Simulation summary

BLYP gives VNi2Si2 (#139) a net magnetization of 0.21 μB per atom.
optB88-vdW+U+SOC gives manganese(II) telluride (MnTe) (#36) ((100) plane strained biaxially by +2.4%) a net magnetization of 0.00 μB per atom.
DFT-LDA gives ZrVN2 (#51) (with the lattice vectors of ZrTiN2) a net magnetization of 0.08 μB per atom.
r2SCAN meta-GGA gives BaIrSiO6 (#149) (uniaxially strained by -2% along [11-20]) a net magnetization of 0.33 μB per atom.
vdW-DF-cx+U+SOC predicts that CaCe2ZrO6 (#148) has a net magnetization of 0.19 μB per atom.
DFT-LDA gives Fe2CoPt3 (#10) a net magnetization of 1.40 μB per atom.
WC predicts that ErFe2Si2 (#139) ((001) plane strained biaxially by -2%) has a net magnetization of 0.46 μB per atom.
SCAN+rVV10 predicts that CoC2N2S2 (#12) (at p = 2 GPa) has a net magnetization of 0.43 μB per atom.
AM05 gives NiCoSe2 (#166) a net magnetization of 0.12 μB per atom.
HSE06 hybrid DFT predicts that MnFe2S4 (#12) (remark: doubtful: the cells may be in different spin or electronic states, so their differences needn't come from the stated change) has a net magnetization of 0.71 μB per atom.
LDA+SOC predicts that MnRh2Ga (Fm-3m) (+0.75% uniaxial strain along [001]) has a net magnetization of 1.02 μB per atom.
HSE06 hybrid DFT predicts that Nd3SnN (#221) has a net magnetization of 1.97 μB per atom.
GGA-PBEsol predicts that TiV2MoO6 (R3) (+1.2% biaxial strain in the (11-20) plane) has a net magnetization of 0.21 μB per atom.
optPBE-vdW gives HfFe5 (#216) a net magnetization of 1.74 μB per atom.
rVV10 predicts that vanadium(IV) sulfide (VS2) (#166) (with the lattice vectors of NbS2) has a net magnetization of 0.33 μB per atom.
Experiment gives unstrained Co0.25Pt0.75 (Pm-3m) a saturation moment per atom of 0.7 μB. r2SCAN meta-GGA gives L12 CoPt3 ((001) plane strained biaxially by +3%) a net magnetization of 0.79 μB per atom.
GGA-PBEsol predicts that CsCoS2 (#71) (ε = -3.6% along [001], all other strain components zero) has a net magnetization of 0.14 μB per atom.
r2SCAN meta-GGA predicts that MnNi (#51) (with the lattice vectors of MnPt) has a net magnetization of 0.00 μB per atom.
PBEsol+SOC predicts that Cs2NaFeCl6 double perovskite (Fm-3m) (+2.25% shear strain between [001] and [110]) has a net magnetization of 0.50 μB per atom.
Measurements on unstrained Ni0.5Pt0.5 (alloy, Fm-3m) find a saturation moment per atom of 0.22 μB (average moment per atom). DFT-LDA predicts that NiPt (#166) ((10-10) plane strained biaxially by +0.75%) has a net magnetization of 0.48 μB per atom.
r2SCAN meta-GGA gives Sr2MnO2F2 (I4/mmm) (on the lattice of Sr2CuO2F2) a net magnetization of 0.47 μB per atom.
BEEF-vdW gives τ-manganese aluminum (#123) (uniaxially strained by +0.5% along [100]) a net magnetization of 1.17 μB per atom.
optB88-vdW predicts that NbVS3Te (#156) has a net magnetization of 0.13 μB per atom.
r2SCAN meta-GGA gives paramontroseite vanadium(IV) oxide ([001]–[100] shear strain: +5.4%) a net magnetization of 0.33 μB per atom.